formula & space group & system & method & remark & result & measured \\
\hline
CoLaSr & #63 & (001) slab, slab thickness = 5.9 Å & PBEsol & - & mean density of states in a window of roughly ±0.2 eV centred on E$_{F}$ 1.205 states/eV per atom & - \\
Co$_{2}$Ti$_{2}$Y & #139 & (100) slab, slab thickness = 4.1 Å & r²SCAN+rVV10 & - & mean density of states in a window of roughly ±0.2 eV centred on E$_{F}$ 0.844 states/eV per atom & - \\
SnInSb & #186 & (11$\bar{2}$0) slab, slab thickness = 8.5 Å & HISS & - & mean density of states in a window of roughly ±0.2 eV centred on E$_{F}$ 0.259 states/eV per atom & - \\
SnIrNp & #189 & (10$\bar{1}$0) slab, slab thickness = 6.3 Å & optPBE-vdW & - & mean density of states in a window of roughly ±0.2 eV centred on E$_{F}$ 1.840 states/eV per atom; spin polarisation of the electronic states near the Fermi level 62.75 %; largest on-site spin moment 3.785 μ_B & - \\
orthorhombic BaNd$_{2}$CoO$_{5}$ & No. 71 & - & r2SCAN & - & mean density of states in a window of roughly ±0.2 eV centred on E$_{F}$ 0.131 states/eV per atom; spin polarisation of the electronic states near the Fermi level -94.89 %; largest on-site spin moment 2.883 μ_B & ordered moment 3.08 μB (for Co, 1.5 K, neutron powder diffraction) \\
IrSnS4 & C2/m & sheet, 2 layers & r²SCAN+D3(BJ) & - & mean density of states in a window of roughly ±0.2 eV centred on E$_{F}$ 0.597 states/eV per atom & - \\
Nb5W4Al & P4/mmm & (101) surface, 12.7 Å film & r²SCAN+SOC & - & mean density of states in a window of roughly ±0.2 eV centred on E$_{F}$ 0.771 states/eV per atom & - \\
HfCoSi & P4/nmm & (100) surface, 7.4 Å film & LDA & - & mean density of states in a window of roughly ±0.2 eV centred on E$_{F}$ 0.724 states/eV per atom & - \\
Sc$_{4}$SiPS$_{2}$ & - & thin (100)-oriented layer, thickness of about 10 Å, with substitution of the outermost Sc by In & r2SCAN & doubtful & mean density of states in a window of roughly ±0.2 eV centred on E$_{F}$ 0.190 states/eV per atom & - \\
Rh$_{3}$Ir$_{7}$ & #12 & (010) slab, slab thickness = 7.6 Å & PBEsol & - & mean density of states in a window of roughly ±0.2 eV centred on E$_{F}$ 1.549 states/eV per atom & - \\
ordered Hf$_{0.8}$Zr$_{0.2}$Co & #123 & - & PBEsol & doubtful & mean density of states in a window of roughly ±0.2 eV centred on E$_{F}$ 1.019 states/eV per atom; largest on-site spin moment 0.802 μ_B & - \\
Bi$_{2}$NiAu & #164 & (10$\bar{1}$0) slab, slab thickness = 3.8 Å & HSE06 & - & mean density of states in a window of roughly ±0.2 eV centred on E$_{F}$ 0.163 states/eV per atom & - \\
Pd2Ge & I4/mmm & (101) surface, 13.3 Å film & HSE06 & - & mean density of states in a window of roughly ±0.2 eV centred on E$_{F}$ 0.225 states/eV per atom & - \\
AgPrSb$_{2}$ & #129 & - & optB86b-vdW+U+SOC & - & mean density of states in a window of roughly ±0.2 eV centred on E$_{F}$ 0.279 states/eV per atom; largest on-site spin moment 1.889 μ_B; maximum absolute m$_{orb}$ over all atomic sites 1.336 μ_B & ordered moment 2.95 μB (for Pr, give or take 0.1, at 1.4 K, by neutron diffraction, on a powder) \\
rutile-type PdF$_{2}$ & #136 & (001) slab, slab thickness = 6.9 Å & PBEsol & - & mean density of states in a window of roughly ±0.2 eV centred on E$_{F}$ 0.866 states/eV per atom & - \\
Zn2Al7 & P-31m & (10-10) surface, 4.2 Å film & HISS & - & mean density of states in a window of roughly ±0.2 eV centred on E$_{F}$ 0.359 states/eV per atom & - \\